Computed values

With r²SCAN+rVV10, we obtain for SiSe2 in P21/c an atomic volume of 28.2 Å³ per atom. In experiments on SiSe2 (Ibam), the volume is 28.25 Å³/atom (diffraction).
With DFT (r2SCAN), we obtain for hexagonal PbTaSe₂ in P6̄m2 an atomic volume of 23.4 Å³ per atom. Experimentally, it has a volume of 23.96 Å³/atom (diffraction).
Calculations on cubic ScPt₆Sn in Fm3̄m with DFT (r2SCAN) yield an atomic volume of 16.0 Å³ per atom.
With r²SCAN+rVV10, we obtain for tetragonal CsMgP in P4/nmm an atomic volume of 28.4 Å³ per atom.